Simulation summary

| formula | space group | system | functional | remark | mean atomic volume [Å^3/atom] | experiment |
|---|---|---|---|---|---|---|
| RuFeV2 | Pmmm | 3/3 superlattice | PET-OMat-S (machine-learned potential) | - | 13 | - |
| Pb2Hf | Cmcm | - | PET-MAD-S 1.6 (machine-learned potential) | doubtful: it relaxed to a cell whose proportions differ from the given one's by over 8% | 25 | - |
| CdSbP | R3m | - | PBEsol | - | 23 | - |
| Pt2Mo | Immm | - | r2SCAN | - | 15 | volume = 15.06 Å³/atom (diffraction) |
| Sc2Te3 | I41md | - | MS1 | - | 45 | Sc2Te3 (Fddd): volume = 29.41 Å³/atom (298 K, diffraction) |
| Ir7Ni2CoFe2 | Cmmm | 1/1 superlattice | r2SCAN | doubtful | 13 | - |
| rutile TiO2 | P42/mnm | - | r2SCAN | - | 10 | volume = 10.40 Å³/atom (diffraction) |
| ZnMgS2 | P3m1 | 2/2 superlattice | r2SCAN | - | 21 | - |